Computed values

Task: estimate the PBE result for NiAs-type PtSb.
Answer: cell volume per atom 21 Å³/atom
Measurements on PtSb (P63/mmc) find a volume of 20.20 Å³/atom (diffraction).

Task: estimate the rev-vdW-DF2 result for Ge₄SSe₃ (No. 26) (under uniaxial strain of -2% in the [100] direction).
Answer: lattice parameter a 7.520 angstrom, cell parameter along the b axis 4.457 angstrom, unit-cell parameter c 10.89 angstrom, ρ 5.091 g/cm^3, mean nearest-neighbour distance 2.521 angstrom and shortest Se–X distance (X in the first shell) 2.577 angstrom

Q: What does MACE-MPA-0 (machine-learned potential) give for LuSc₃O₆ (No. 146)?
A: The lowest zone-centre optic mode frequency (negative when imaginary) is 152.8 cm-1.

Q: What does PBE give for NiIn₃ (No. 221) (remark: doubtful: it includes the strain energy of another functional's geometry)?
A: The ΔH_f is 0.3 eV per atom.

Q: What does PBEsol give for open-framework silicon (Si24) (No. 63) (+3% (100) biaxial strain, out-of-plane dimension fixed)?
A: The hole effective mass (harmonic mean over directions) is 0.293 m₀, the E_strain is 23.89 meV atom⁻¹ and the mean biaxial stress (tension positive) is 5.548 GPa.
When unstrained Si (phase not stated) is measured, the hole mass is 0.56 m_e (4.2 K).

Q: What does MACE-MPA-0+D3(BJ) (machine-learned potential) give for CsLiNb₂O₆ (No. 146) (remark: without LO-TO splitting)?
A: The top zone-centre optical mode is 767 cm-1.

Task: estimate the PBEsol result for Ga₂Al₂SnO₈ (No. 12) ((001) biaxial strain, ε = +2%).
Answer: lattice parameter a 12.11 angstrom, cell parameter along the b axis 3.100 angstrom, unit-cell parameter c 9.446 angstrom, ρ 4.964 g/cm^3, mean nearest-neighbour distance 1.885 angstrom and shortest Al–X distance (X in the first shell) 1.893 angstrom

Task: estimate the PBE result for Ga2O3 (P-3m1).
Answer: isotropic shear modulus μ (Hill approximation) 14.39 GPa, Young's modulus (Voigt–Reuss–Hill average) 39.51 GPa, single-crystal elastic constant C11 226.8 GPa, single-crystal elastic constant C12 187.7 GPa and single-crystal elastic constant C13 7.16 GPa
Measurements on Ga2O3 (C2/m) find a shear modulus of 79.9 GPa (single crystal, resonant ultrasound spectroscopy) and a Young's modulus of 209.3 GPa (single crystal, resonant ultrasound spectroscopy).